{"compound": "Fe2Mo2NbSc", "space_group": "#44", "method": "SevenNet-l3i5 (machine-learned potential)", "remark": "without LO-TO splitting", "highest phonon wavenumber at q = 0 (without LO–TO splitting) [cm^-1]": 317}
{"compound": "Sb", "space_group": "Pm-3m", "method": "PBEsol", "volume per atom [Å3/atom]": 28.8, "experiment": "volume 31.55 Å³/atom (diffraction)"}
{"compound": "V6As5P", "space_group": "P-62m", "system": "at 6 GPa", "method": "PBEsol", "near-Fermi-level density of states (DOS, window half-width ≈ 0.4 eV) [states/eV per atom]": 0.637}
{"compound": "HfO6Pb2Ti", "space_group": "#123", "system": "at 5 GPa", "method": "PBEsol", "relative volume change [%]": -2.569}
{"compound": "Co2O8P2Sr", "space_group": "#2", "method": "PBE+U", "net magnetization [Bohr magnetons per atom]": 0.23}
{"compound": "CuV2S4", "space_group": "Fd-3m", "method": "PBEsol", "near-Fermi-level density of states (DOS, window half-width ≈ 0.4 eV) [states/eV per atom]": 0.808, "spin polarization near the Fermi level [%]": 66.76, "largest atomic spin magnetic moment [Bohr magnetons]": 1.317}
{"compound": "thortveitite-type Ge2In2O7", "system": "at 6 GPa", "method": "PBEsol", "volume per atom [Å3/atom]": 12.5, "experiment": "Ge2In2O7 (C2/m) at ambient pressure: volume 12.73 Å³/atom (300 K, diffraction)"}
{"compound": "AlB3N4", "space_group": "Imm2", "method": "PBE+D3(BJ)", "minimum optical phonon frequency ω_min at the Γ point (imaginary modes negative) [cm^-1]": -218.1}
{"compound": "BAs", "space_group": "P63/mmc", "method": "rev-vdW-DF2", "ρ [g/cm3]": 3.911, "mean nearest-neighbour (NN) spacing [Å]": 1.956, "a [Å]": 3.388, "cell length c [Å]": 7.325, "avg. NN distance at the As site (3 neighbors) [Å]": 1.956, "experiment": "BAs (F-43m): density 5.22 g/cm³"}
{"compound": "HfSSe", "space_group": "#11", "method": "PBE+D3(BJ)", "volume per atom [Å3/atom]": 23.0}
{"compound": "C2Ge2Si3Zr", "space_group": "#156", "method": "LDA", "formation enthalpy [eV per atom]": 0.04}
{"compound": "CsScSeTe", "space_group": "#25", "method": "SevenNet-l3i5 (machine-learned potential)", "formation enthalpy [eV per atom]": -1.26}